rhombohedral KIBr2 (R-3m, No. 166), (10-10) slab, 9.1 Å film
functional: HISS
ionization potential (IP): 7.16 eV

rhombohedral CsO3Cl (R3m, No. 160)
functional: PBEsol
atomic volume: 19.3 Å³/atom
measured: volume 19.67 Å³/atom (298 K, diffraction)